## Ba2ErNbO6 [I4/m]
hybrid DFT (HSE06) results
remark: 4f levels left out
calculated band gap: 4.6 eV

## Lu12Zr11PO41N [Cm]
HSEsol results
calculated band gap: 4.9 eV

## LaZrO2N [Pnma]
DD-RSH-CAM with spin-orbit coupling results
calculated band gap: 3.2 eV
expt.: band gap = 2.8 eV

## WSi2N4 [R3m]
hybrid DFT (HSE06) results
calculated band gap: 2.6 eV

## Mg2Co2SnGe [P4/nmm]
DFT (r2SCAN) results
calculated band gap: 0.0 eV

## Y2Se2S [Pnma]
hybrid DFT (HSE06) results
calculated band gap: 1.2 eV

## AgMgGe22O46 [P-1]
hybrid DFT (HSE06) results
calculated band gap: 2.2 eV

## Bi2O2(C4O4) [C2/m]
an optimally tuned hybrid with spin-orbit coupling results
calculated band gap: 3.9 eV

## TeO3 [P2_1/m]
hybrid DFT (HSE06) results
calculated band gap: 2.9 eV
expt.: TeO3 (VF3-type rhombohedral (phase I, beta-TeO3), R-3c): band gap = 3.25 eV (powder)

## Mg9Ge2S8 [R3m]
hybrid DFT (HSE06) results
calculated band gap: 1.2 eV

## CuBeAlSiPN5 [C2221]
DD-r²SCANH with spin-orbit coupling results
calculated band gap: 3.7 eV

## ZnAlSbTe [R3m]
HSE06+D3 results
calculated band gap: 2.2 eV

## ScTi6C3O6 [P-31m]
DFT (r2SCAN) results
calculated band gap: 0.0 eV

## Na2Sr7O8 [P-3m1]
hybrid DFT (HSE06) results
calculated band gap: 4.3 eV

## Ba2Y2(CN2)5 [C2/m]
hybrid DFT (HSE06) results
calculated band gap: 3.4 eV

## Gd2Ge2O7 [P4_12_12]
hybrid DFT (HSE06) results
calculated band gap: 5.7 eV